First-principles data

With MS-B86bl, we obtain for RuVF₆ in R-3, rhombohedral a net spin moment of 0.12 μB per atom.

With DFT (LDA), we obtain for FeSc3N in Pm-3m (remark: doubtful) a net spin moment of 0.16 μB per atom.

Calculations on FeHCl₆ in C2/m, monoclinic (under an applied pressure of 2 GPa) with r2SCAN+SOC yield a net spin moment of 0.00 μB per atom.

Calculations on FeCo2Pd in P4mm with vdW-DF-cx yield a net spin moment of 1.59 μB per atom.

Calculations on Mn₂PrSiGe in Cmcm, orthorhombic with DFT-HSE06 (remark: doubtful) yield a net spin moment of 1.87 μB per atom.

Calculations on Mn₂CaNAs in Cmcm, orthorhombic with r2SCAN50 yield a net spin moment of 0.00 μB per atom.

Calculations on Mg2Co3Ga in R-3m with r2SCAN+rVV10 yield a net spin moment of 0.70 μB per atom.

Calculations on Heusler GaCo₂Fe (uniaxially strained by +0.75% along [111]) with DFT (LDA) yield a net spin moment of 1.23 μB per atom. As measured, unstrained GaCo2Fe (Fm-3m) has a saturation moment per atom of 1.26 μB.

Calculations on ZnCuNi₂ in C2/m, monoclinic (constrained to the Ir₂CuZn lattice) with DFT-HSE06 yield a net spin moment of 0.41 μB per atom.

Calculations on CsCl-type FeV with PBEsol+SOC yield a net spin moment of 0.42 μB per atom. As measured, it has a saturation moment per atom of 0.49 μB (CuZn type, 0 K, ordered state).

With DFT-HSE06, we obtain for V₃HfC₂N₂ in P3m1, trigonal (constrained to the HfTa₃C₂N₂ lattice) a net spin moment of 0.60 μB per atom.

With DFT-HSE06, we obtain for NiCo₄ in Immm, orthorhombic (+2.4% biaxial (100) strain at constant perpendicular cell length) a net spin moment of 1.77 μB per atom.

With DFT-r2SCAN, we obtain for Ti3V2CrN6 in C2/m a net spin moment of 0.38 μB per atom.

With DFT-PBEsol, we obtain for Pt₄CrV in Pmmm, orthorhombic (uniaxially strained by -1.5% along [010]) a net spin moment of 0.15 μB per atom.

Calculations on PdMnFe₂ in Cmmm, orthorhombic with DFT-HSE06 (remark: not the ground state) yield a net spin moment of 2.74 μB per atom.

With DFT-r2SCAN, we obtain for CoSrF₆ in R-3m, rhombohedral (uniaxially strained by +0.75% along [1-100]) a net spin moment of 0.62 μB per atom.

Calculations on PdCo₂Mn in P4mm, tetragonal (under an applied pressure of 6 GPa) with AM05 yield a net spin moment of 1.80 μB per atom.

Calculations on TiLaBN in P4/nmm, tetragonal with r2SCAN+rVV10 yield a net spin moment of 0.38 μB per atom.

Calculations on LuMn2Si2 in I4/mmm with PBEsol+SOC yield a net spin moment of 0.67 μB per atom.

With DFT-HSE06, we obtain for Li2CdTi6C3 in Cm a net spin moment of 0.11 μB per atom.

Calculations on V₂WS₅Te in Cm, monoclinic (constrained to the WMo₂S₅Te lattice) with DFT-r2SCAN yield a net spin moment of 0.18 μB per atom.

With DFT-PBEsol, we obtain for Bi₂Mn₂Ba in P-3m1, trigonal (remark: not the ground state) a net spin moment of 1.79 μB per atom.

Calculations on GaCo₄Y in F-43m, cubic (uniaxially strained by -2% along [001]) with DFT-HSE06 yield a net spin moment of 1.20 μB per atom. Experimentally, unstrained GaCo4Y (alloy, P6/mmm) has a saturation moment per atom of 0.7167 μB (4 K, magnetisation to 9 T).

Calculations on NiPtFe in I4mm, tetragonal with mBEEF yield a net spin moment of 1.37 μB per atom.